[r2SCAN+rVV10] Y₃Te₂S₂ (C2/m): electronic density of states near the Fermi level (within about 0.2 eV) = 0.255 states/eV per atom
[PBEsol+SOC] TlCdSbBr₆ (P312), Hᵢ⁰, 27-atom cell: total spin moment m_s of the cell = 0.990 μB, largest on-site spin moment = 0.334 μB, largest orbital moment magnitude on any atom = 0.033 μB
[HSE06] Co3Zn2Ge2 (R-3m), (0001) surface, 6.4 Å film: electronic density of states near the Fermi level (within about 0.2 eV) = 0.329 states/eV per atom
[LDA] MgTi₂C(112̄0) surface (R3m), 4.6 Å film: vacuum work function = 3.3 eV
[PBEsol] V2Pt3Zn (P4/mmm): heat of formation = -0.6 eV/atom
[r2SCAN] BiSbSeTe2, sheet: E_vac − E_VBM = 5.3 eV
[LDA] Ti2NbRuAl4 (Pmmm): electronic density of states near the Fermi level (within about 0.4 eV) = 0.656 states/eV per atom
[HSE03] BiSb₂GaTe₆ (Cm), 2D form, 1 layer: E_vac − E_VBM = 5.1 eV
[optB88-vdW] MnNi₅ (P6̄2m): magnetic moment = 1.0 μ_B/atom
[r2SCAN+D3(BJ)] Ti2N (P-31m): electronic density of states near the Fermi level (within about 0.2 eV) = 0.744 states/eV per atom
[SevenNet-l3i5 (machine-learned potential)] TaMnFe₂Co₄As₄ (Pm): mean atomic volume = 13 Å3/atom
[HSE06] Ir₃Pt (I4/mmm), Cu_Pt, 1 in 8: electronic density of states near the Fermi level (within about 0.4 eV) = 0.763 states/eV per atom
[HSE06] Sr₂Ti₂AsSbOF₂(100) surface (I4mm), 8.1 Å film: E_vac − E_VBM = 2.7 eV
[mBEEF] Ba₂PdSe(112̄0) surface (R3̄m), 6.8 Å film: electron affinity (EA) = 2.6 eV
[r2SCAN+rVV10] BaTl₂Cr₂O₈ (R3̄m), Va_O⁰ (2-fold site), 26-atom cell: total spin moment m_s of the cell = 2 μB, largest on-site spin moment = 1.390 μB
[AM05] La₃Au₂Ag₃ (P6̄2m), Oᵢ⁰, 24-atom cell, from the pure elements (remark: doubtful: it includes the strain energy of another functional's geometry): formation enthalpy = -4.5 eV
[HSE06] GaAs (P42/mnm), (100) surface, 17.3 Å film: E_vac − E_VBM = 5.5 eV; vs experiment: GaAs (F-43m): ionisation energy = 5.4 eV (single crystal, (100) face, 298 K, photoemission yield spectroscopy)
[LDA] MgYAu2Zn2 (P-3m1) (remark: doubtful: it includes the strain energy of another functional's geometry): heat of formation = -0.6 eV/atom
[r2SCAN+D3(BJ)-ATM] Pd₇AgSe₂ (I4/mmm), Va_Pd⁰ (11-fold site), 30-atom cell, from the pure elements (remark: doubtful: it includes the strain energy of another functional's geometry): formation enthalpy = 0.8 eV
[r2SCAN] Nb₃V₈Ru (R3m), Ta_Nb (next to 3 Nb, 1 Ru and 12 V), 16.7% Ta: electronic density of states near the Fermi level (within about 0.4 eV) = 0.780 states/eV per atom
[r2SCAN] CrRu₅Al₄(110) surface (P4/mmm), 8.4 Å film: vacuum work function = 4.8 eV
[HSE06] BaAg₂SiSe₂Te₂(110) surface (Fmm2), 10.9 Å film: E_vac − E_VBM = 5.5 eV
[r2SCAN] RbK₂Bi(112̄0) surface (P6̄m2), 15.4 Å film: E_vac − E_VBM = 2.7 eV
[PBEsol] Sr₄Pd₅Zn₃ (P6̄m2), Arᵢ⁰, 36-atom cell: electronic density of states near the Fermi level (within about 0.4 eV) = 0.378 states/eV per atom
[HSE06] RhF₃ (Fd3̄m), O_F, 4.17% O: calculated largest spacing between adjacent energy levels near the Fermi level = 2.467 eV, calculated E_gap (HOMO-LUMO) = 2.467 eV, total spin moment m_s of the cell = 1 μB, largest on-site spin moment = 0.560 μB
[HSE06] Cd₄ZnTe₅(010) surface (Cm), 9.0 Å film: mean nearest-neighbour distance = 2.727 angstrom, height difference between the highest and lowest nuclei in the film = 7.414 angstrom, shortest nearest-neighbor distance = 2.607 angstrom
[PBEsol] Hf₂NbC₃ (P3̄m1), Sc_Nb, 1 in 4: electronic density of states near the Fermi level (within about 0.4 eV) = 0.207 states/eV per atom
[OFR2] Zr₃Ti₂Sb₃ (P6₃/mcm): electronic density of states near the Fermi level (within about 0.4 eV) = 0.894 states/eV per atom
[HSE06] CaH₂CdO₂Cl₂ (P3m1), Va_H⁰ (site 2 of 2), 32-atom cell: calculated largest spacing between adjacent energy levels near the Fermi level = 3.070 eV, calculated E_gap (HOMO-LUMO) = 3.070 eV, total spin moment m_s of the cell = 1 μB, largest on-site spin moment = 0.908 μB
[HSE06] RbInSe2 (C2/m): mean atomic volume = 29 Å3/atom; vs experiment: RbInSe2 (C2/c): volume = 32.77 Å³/atom (diffraction)
[r2SCAN+SOC] PdPtAuZn (I4/mmm) (remark: doubtful: it includes the strain energy of another functional's geometry): mixing enthalpy with respect to P4/mmm Pd₂AuZn and P4/mmm Pt₂AuZn = -4.432 meV/atom
[optPBE-vdW] InGa₅PSb₅ (P3m1), Va_Ga⁰ (site 5 of 5), 36-atom cell (remark: doubtful): total spin moment m_s of the cell = 0.438 μB, largest on-site spin moment = 0.036 μB